Calculated properties

r2SCAN run on La2Cu2O5 (#55), sodium-on-lanthanum substitution (NaLa), on 1 of 8 sublattice sites finished: cell length a = 5.450 Å, b = 10.50 Å, c = 3.852 Å, mean distance between the dopant and its 10 nearest neighbours = 2.768 Å, atomic volume change ΔΩ/Ω0 = -0.884 %
PBEsol run on NaAgIn2Te4 (#121) finished: incompressibility = 34 GPa
r2SCAN run on In3Ga2Te5 (C2/m), neutral In-on-Te antisite (site 1 of 3), 30-atom cell finished: density of states N(E) averaged over approximately EF ± 0.4 eV = 0.336 states/eV per atom
PET-OMAD-S (machine-learned potential) run on MgHfZn2 (#225), gold-on-zinc substitution (AuZn), on 1 of 16 sublattice sites finished: substitutional energy = -0.94 eV
SevenNet-l3i5 (machine-learned potential) run on KAuSe (010) surface (#63), thickness t = 16.3 Å finished: surface energy γ = 0.13 J/m^2
LDA run on Hf2ZrNbN3 (11-20) surface (#160), thickness t = 6.3 Å finished: density of states N(E) averaged over approximately EF ± 0.2 eV = 0.611 states/eV per atom
AM05 run on Cd3HgS2Te2 (11-20) surface (#156), thickness t = 4.4 Å (remark: doubtful: it includes the strain energy of another functional's geometry) finished: surface energy γ = 0.16 J/m^2
HSE06 run on Sr5S4Se (#12), arsenic-on-sulfur substitution (AsS) (site 2 of 2), on 1 of 12 sublattice sites (remark: doubtful: two programs disagree under PBEsol) finished: maximum spin magnetic moment on a single atom = 0.622 Bohr magnetons
PET-OMAD-S (machine-learned potential) run on Y2GeSb (001) surface (#63), thickness t = 6.1 Å finished: surface energy γ = 1.11 J/m^2
r2SCAN run on Y4FeGa12 (#229), neutral gallium-site vacancy (VGa) (5-fold site), supercell size: 34 atoms finished: density of states N(E) averaged over approximately EF ± 0.4 eV = 0.332 states/eV per atom, spin polarization P close to the Fermi level = -12.96 %, maximum spin magnetic moment on a single atom = 2.664 Bohr magnetons
B1WC run on Pb3Sn3S4Se2 (#156), neutral selenium-site vacancy (VSe) (next to 3 Pb and 3 Sn), supercell size: 36 atoms (remark: doubtful: the cells may differ in a second way, such as a distortion that only some of them made, so their differences needn't come from the stated change) finished: calculated widest gap in the density of states around EF = 0.843 eV, calculated energy gap between occupied and unoccupied states = 0.843 eV
r2SCAN+SOC run on CaAu4Cd2 (100) surface (#139), thickness t = 7.1 Å finished: workfunction = 4.37 eV
PBEsol+SOC run on Ti6Al2C (#225) finished: net magnetic moment μ = 0.22 μB per atom
HSE06 run on Ruddlesden-Popper distrontium titanate finished: calculated widest gap in the density of states around EF = 3.531 eV, calculated energy gap between occupied and unoccupied states = 3.531 eV; vs experimental value: band gap = 3.25 eV (powder, photoelectrochemical photocurrent spectrum)
MACE-MPA-0 (machine-learned potential) run on beta-MoNi4 finished: incompressibility = 221 GPa
PBEsol run on Ti2Pt3Cu3 (10-10) surface (#155), thickness t = 6.1 Å finished: density of states N(E) averaged over approximately EF ± 0.2 eV = 0.758 states/eV per atom
mTASK run on TiSnPtS6 (#146) finished: reciprocal of the direction-averaged inverse hole effective mass = 1.119 mₑ
r2SCAN run on AgTlVF6 (F-43m), neutral Tl vacancy, 36-atom cell finished: density of states N(E) averaged over approximately EF ± 0.4 eV = 0.359 states/eV per atom, spin polarization P close to the Fermi level = 99.86 %, net spin magnetisation per cell = 3 Bohr magnetons, maximum spin magnetic moment on a single atom = 0.784 Bohr magnetons
LDA run on HgSbTeI (Cm), Ga substituting for Hg, 1 in 6 (remark: doubtful: it relaxed to a cell whose proportions differ from the given one's by over 8%) finished: substitutional energy = 0.41 eV
HSE06 run on Y3In3ZrTe8 (#166), hafnium-on-yttrium substitution (HfY), on 1 of 6 sublattice sites (remark: doubtful: the moment doesn't fit the electron count, so bands are partly filled on this k-mesh) finished: calculated energy gap between occupied and unoccupied states = 0.000 eV, net spin magnetisation per cell = 0.751 Bohr magnetons, maximum spin magnetic moment on a single atom = 0.286 Bohr magnetons
r2SCAN run on CuAgIn2Te4 (Pm) finished: volume = 32.1 Å3/atom
BLYP run on CsNaSe (#129), cadmium-on-sodium substitution (CdNa), on 1 of 8 sublattice sites (remark: doubtful: it includes the strain energy of another functional's geometry) finished: substitutional energy = 1.83 eV
r2SCAN run on monoclinic indium orthovanadate (#12), lead-on-indium substitution (Pb_In) (site 1 of 2), on 1 of 4 sublattice sites finished: net spin magnetisation per cell = 1 Bohr magnetons, maximum spin magnetic moment on a single atom = 0.193 Bohr magnetons
r2SCAN run on CdIn2SeTe3 (#1), neutral indium-site vacancy (VIn) (site 1 of 2), 35 atoms per supercell, pure elements as reference finished: formation energy E_f = 3.44 eV